TaNiB2 (Pnma): calculated and measured properties

Volume: calculated: a learned potential, on a structure that the potential relaxed and DFT didn't, by a learned potential, on a structure that it relaxed and DFT didn't 9.46 Å³/atom | lab: 9.58 Å³/atom (diffraction)